Calculated properties

When Fe2Na3O4 (space group Cmcm) is calculated with PBE+U, the net moment is 0.11 μB/atom.

We ran GFN1-xTB (tight binding) on CuPt-ordered Ga2PAs and found that its volume is 23.2 Å³/atom.

We ran DFT-PBEsol on copper dioxide (space group Fd-3m) (+2% biaxial strain in the (001) plane, other dimensions held) and found that its density of states within about 0.4 eV of the Fermi level is 1.125 states/eV per atom and its largest spin moment on one atom is 0.002 μB.

We ran PET-OMAD-S (machine-learned potential) on Na6PBi (space group P-6m2) and found that its volume is 26.9 Å³/atom.

When Ca2Mg4AsBi3 (space group P3m1) is calculated with DFT (r2SCAN), the theoretical band gap is 1.03 eV.

When TaHfSi2O8 (space group C2/m) (-2.25% biaxial strain in the (100) plane) is calculated with r2SCAN+D3(BJ) (remark: doubtful), the density of states within about 0.4 eV of the Fermi level is 0.076 states/eV per atom.

We ran LDA (VWN) on fluorite-type In2Pt and found that its density of states within about 0.2 eV of the Fermi level is 0.380 states/eV per atom and its mean Fermi velocity is 11.34 10⁵ m/s.

We ran PET-OMat-S (machine-learned potential) on Sc4AlN5 (space group I4/m) and found that its energy of formation is -1.75 eV/atom.

We ran DFT-PBE on TiCrSe2 (space group P-3m1) (on the lattice of TiCrS2) (remark: doubtful) and found that its mean distance to the nearest neighbour is 2.466 Å and its mean distance from the Se site to its 6 nearest neighbours is 2.483 Å.

We ran DFT-PBE on Ti3SrBa2O9 (space group P3m1) (+0.75% biaxial strain in the (001) plane) (remark: doubtful: the cells may differ in a second way, such as a distortion that only some of them made, so their differences needn't come from the stated change) and found that its lattice constant c is 6.954 Å, its density is 5.411 g/cm³, its mean distance to the nearest neighbour is 2.048 Å, its shortest distance from Sr to its first shell of neighbours is 2.683 Å, its longest distance from Sr to its first shell of neighbours is 3.079 Å and its strain normal to the (001) plane is -0.839 %.

When AlGa2NAs2 (space group P3m1) is calculated with DFT-PBE, the energy of formation is -0.21 eV/atom.

We ran GLLB-SC on 2H-molybdenum(IV) telluride (remark: doubtful) and found that its hole mass (harmonic mean over directions) is 0.713 m_e.

When zirconium(IV) iodide (space group P2/c) (-1.2% uniaxial strain along [100]) is calculated with PBE+D3(BJ), the volume is 39.5 Å³/atom.

We ran DFT (r2SCAN) on fluorite-type barium dichloride (-0.75% uniaxial strain along [001]) and found that its mean electron mass is 0.41 m_e.

We ran CHGNet 0.3.0 (machine-learned potential) on ZrSi5N8 (space group Pm) (-1.6% biaxial strain in the (100) plane) and found that its volume is 11.6 Å³/atom.

We ran hybrid DFT (HSE06) on WZrCuO6 (space group P4_2nm) and found that its largest spin moment on one atom is 0.777 μB.

We ran DFT-PBE on CuPt-ordered GaInP2 and found that its lowest optical phonon at the zone centre (negative if imaginary) is 64.19 cm⁻¹.

We ran Tersoff (force field) on hexagonal gallium mononitride (-1.5% biaxial strain in the (0001) plane) and found that its lowest optical phonon at the zone centre (negative if imaginary) is 155.1 cm⁻¹.

When Sn2GeSiO8 (space group Pmmm) (+1.6% uniaxial strain along [100], other dimensions held) is calculated with DFT-PBE, the mean electron mass is 0.18 m_e.

When 1T-hafnium(IV) selenide (space group P-3m1) (+1% biaxial strain in the (0001) plane) is calculated with PBE+D3(BJ), the energy relative to the unstrained cell is 1.654 meV/atom and the mean in-plane stress, positive in tension is 1.362 GPa.

When Ag3AsSe3 (space group R3c) (-3% biaxial strain in the (0001) plane, other dimensions held) is calculated with r2SCAN+D4, the theoretical smallest direct gap is 1.156 eV.

When B3Sb2As (space group Imm2) (-1.5% biaxial strain in the (001) plane) is calculated with DFT-PBEsol, the hole mass (harmonic mean over directions) is 0.213 m_e, the energy relative to the unstrained cell is 5.766 meV/atom and the mean in-plane stress, positive in tension is -3.802 GPa.

When yttrium(III) oxide (space group P6/mmm) is calculated with hybrid DFT (HSE06), the theoretical band gap is 3.33 eV. Experiment gives Y2O3 (Ia-3) a band gap of 5.6 eV (approximate value).

When B2NP (space group P3m1) is calculated with DFT-PBEsol, the hole mass (harmonic mean over directions) is 0.322 m_e.

When L12 Pt3Ti (space group Pm-3m) is calculated with DFT-PBEsol, the lattice constant a is 3.898 Å, the density is 17.75 g/cm³, the mean distance to the nearest neighbour is 2.756 Å, the shortest distance from Ti to its first shell of neighbours is 2.756 Å and the longest distance from Ti to its first shell of neighbours is 2.756 Å. In experiments on it, a = 3.916 Å (experimental value quoted from earlier literature).

When 2H-WSSe (+2% biaxial strain in the (0001) plane, other dimensions held) is calculated with GFN1-xTB (tight binding), the mean electron mass is 0.61 m_e.

When Cd2STe (space group P3m1) (+0.5% uniaxial strain along [11-20]) is calculated with DFT-PBEsol, the lattice constant a is 4.355 Å, the lattice constant c is 14.26 Å, the density is 5.430 g/cm³, the mean distance to the nearest neighbour is 2.624 Å, the shortest distance from Cd to its first shell of neighbours is 2.518 Å and the longest distance from Cd to its first shell of neighbours is 2.825 Å.

When 4H-carborundum (started as P63mc (form 1)) is calculated with DFT (r2SCAN), the energy of formation is -0.36 eV/atom. Experiment gives it a formation enthalpy of -66.6 kJ/mol (4H).

When cubic lithium iodide is calculated with SCAN, the energy of formation is -1.49 eV/atom. In experiments on it, the formation enthalpy is -270.41 kJ/mol (298.15 K).

When CoFeMn2 (space group Immm) (+1.6% biaxial strain in the (001) plane) is calculated with MEAM (force field), the volume is 12.0 Å³/atom.

When Ga3AsSb2 (space group Imm2) (on the lattice of In3AsSb2) is calculated with DFT-PBE, the mean distance to the nearest neighbour is 2.731 Å and the mean distance from the Ga site to its 4 nearest neighbours is 2.800 Å.

We ran DFT-PBEsol on NiCoSbI (space group P3m1) and found that its density of states within about 0.2 eV of the Fermi level is 0.799 states/eV per atom, its mean Fermi velocity is 2.280 10⁵ m/s, its spin polarisation near the Fermi level is -29.10 % and its largest spin moment on one atom is 1.688 μB.